{"formula": "monoclinic Zn4La4SiGe3", "sg": "C2", "xc": "r2SCAN", "remark": "doubtful: the cells may differ in a second way, such as a distortion that only some of them made, so their differences needn't come from the stated change", "enthalpy of mixing ΔH_mix from the I-4m2 end members LaZnSi and LaZnGe [meV atom⁻¹]": -0.132}
{"formula": "GaO", "sg": "Immm", "case": "(010) surface, 4.0 Å film", "xc": "PBEsol", "IP [eV]": 5.73}
{"formula": "trigonal Hf2CN4", "sg": "P-3m1", "case": "zirconium substitutional on hafnium, 1-in-8 replacement", "xc": "HSE06", "calculated widest band gap in the vicinity of the Fermi level [eV]": 3.456, "calculated occupied-unoccupied gap [eV]": 3.456}
{"formula": "cubic AuYMg2", "sg": "F-43m", "case": "calcium substitutional on yttrium, 1-in-8 replacement", "xc": "PBEsol", "N(E) within ~0.4 eV of EF [states/eV per atom]": 0.533}
{"formula": "trigonal Al5Cu5Ag2", "sg": "P3m1", "case": "nickel substitutional on silver (next to 9 Ag and 3 Cu), 1-in-8 replacement", "xc": "MACE-MPA-0 (machine-learned potential)", "substitution energy E_sub [eV]": 0.37}
{"formula": "orthorhombic WHfSi", "sg": "Pnma", "case": "rhenium substitutional on tungsten, 1-in-8 replacement", "xc": "PBEsol", "substitution energy E_sub [eV]": 0.06}
{"formula": "orthorhombic GaAlHg4Cu10", "sg": "Cmmm", "xc": "LDA+SOC", "heat of formation [eV atom⁻¹]": -0.03}
{"formula": "Al5Ga3N4P4", "sg": "P1", "xc": "HSE06", "calculated bandgap [eV]": 1.10}
{"formula": "tetragonal B2NP", "sg": "P-4m2", "case": "carbon substitutional on nitrogen, 1-in-16 replacement", "xc": "mBJ", "calculated widest band gap in the vicinity of the Fermi level [eV]": 1.946, "calculated occupied-unoccupied gap [eV]": 0.000}
{"formula": "monoclinic AlGaSSe2", "sg": "Cc", "case": "neutral aluminum-on-gallium antisite, 30-atom supercell, referenced to the pure elements", "xc": "SevenNet-l3i5 (machine-learned potential)", "defect formation enthalpy ΔHf [eV]": -0.78}
{"formula": "monoclinic SnPb2MgSe2S2", "sg": "P21/m", "xc": "AM05", "remark": "doubtful: it includes the strain energy of another functional's geometry", "heat of formation [eV atom⁻¹]": -0.71}
{"formula": "Ta3NbS10", "sg": "P1", "xc": "HSE06", "calculated bandgap [eV]": 0.96}
{"formula": "monoclinic Sn2YLa", "sg": "Pm", "xc": "PBEsol", "aggregate shear-wave velocity VS [km s⁻¹]": 2.246, "Debye temperature ΘD from the average sound velocity [K]": 243.0}
{"formula": "Sc3Pt3CuGe2", "sg": "P-62m", "case": "(10-10) surface, 5.7 Å film", "xc": "PBEsol", "N(E) within ~0.2 eV of EF [states/eV per atom]": 0.758}
{"formula": "tetragonal AuSr2", "sg": "I4/mcm", "xc": "HSE06", "N(E) within ~0.4 eV of EF [states/eV per atom]": 0.636}
{"formula": "ilmenite-type SnCaO3(10-11)", "case": "thickness t = 13.6 Å", "xc": "LDA", "IP [eV]": 5.38, "measured": "SnCaO3 (Pnma): ionisation energy = 8.207 eV (film, 17 nm, in situ UPS)"}
{"formula": "rhombohedral Ni2PtCo4(11-20)", "sg": "R3m", "case": "thickness t = 6.4 Å", "xc": "r2SCAN", "remark": "doubtful: the k-mesh, or the interpolation on it, may be too coarse", "N(E) within ~0.2 eV of EF [states/eV per atom]": 0.815}
{"formula": "cubic perovskite CaRbH3", "case": "strontium substitutional on calcium, 1-in-8 replacement", "xc": "PET-OMat-S (machine-learned potential)", "substitution energy E_sub [eV]": 0.31}
{"formula": "Sc3HfC2Sb2", "sg": "P3m1", "case": "Lu substituting for Sc (site 2 of 3), 1 in 12", "xc": "PBEsol", "substitution energy E_sub [eV]": 0.22}
{"formula": "orthorhombic TiSi(100)", "sg": "Cmmm", "case": "thickness t = 12.6 Å", "xc": "HSE06", "work function [eV]": 3.86}
{"formula": "cubic PbSe2", "sg": "Pa-3", "xc": "HSE06", "calculated bandgap [eV]": 0.90}
{"formula": "wurtzite MnTe", "sg": "P63mc", "xc": "LDA", "remark": "not the ground state", "N(E) within ~0.2 eV of EF [states/eV per atom]": 0.732, "mean Fermi speed [10⁵ m/s]": 1.362, "spin polarization P close to the Fermi level [%]": -71.14, "max. atomic spin moment ms [μ_B]": 4.193, "measured": "MnTe (P63/mmc): ordered moment = 4.35 μB (single crystal, for Mn, single-crystal neutron diffraction at 90 K)"}
{"formula": "tetragonal AuPt(001)", "sg": "P4/nmm", "case": "thickness t = 8.1 Å", "xc": "HSE06", "calculated bandgap [eV]": 0.00, "measured": "bulk Au0.5Pt0.5 (alloy): band gap = 0 eV (metallic, no gap)"}
{"formula": "tetragonal ordered In0.75Ga0.25P(100)", "sg": "I-42m", "case": "thickness t = 11.5 Å", "xc": "HSE06", "electron affinity [eV]": 3.81}
{"formula": "orthorhombic CuPS(010)", "sg": "Pnma", "case": "thickness t = 7.1 Å", "xc": "LDA", "electron affinity [eV]": 5.33}
{"formula": "monoclinic CoZrHfAs", "sg": "P21/m", "xc": "HSE06", "remark": "doubtful: it includes the strain energy of another functional's geometry", "heat of formation [eV atom⁻¹]": -0.74}
{"formula": "tetragonal In2AuSc3", "sg": "P4/mmm", "case": "gallium substitutional on indium, 1-in-8 replacement", "xc": "r2SCAN+SOC", "N(E) within ~0.4 eV of EF [states/eV per atom]": 0.728}
{"formula": "tetragonal GaRb4I5", "sg": "I4", "xc": "SG4", "calculated bandgap [eV]": 3.32}
{"formula": "tetragonal PtLi2F6(100)", "sg": "P42/mnm", "case": "thickness t = 4.6 Å", "xc": "r2SCAN", "IP [eV]": 8.64}
{"formula": "La4Ni3O8", "sg": "I4/mmm", "case": "In substituting for Ni (site 2 of 2), 1 in 6", "xc": "r2SCAN", "N(E) within ~0.4 eV of EF [states/eV per atom]": 0.099, "spin polarization P close to the Fermi level [%]": -10.24, "net spin magnetic moment per cell [μ_B]": 3.682, "max. atomic spin moment ms [μ_B]": 1.182}
{"formula": "rhombohedral Al3Ga2PAs4(11-20)", "sg": "R3m", "case": "thickness t = 8.0 Å", "xc": "PBEsol", "surface energy γ [J/m²]": 0.77}
{"formula": "tetragonal Bi4PdRh", "sg": "P4/mmm", "case": "cadmium substitutional on bismuth, 1-in-16 replacement", "xc": "HSE06", "N(E) within ~0.4 eV of EF [states/eV per atom]": 0.408}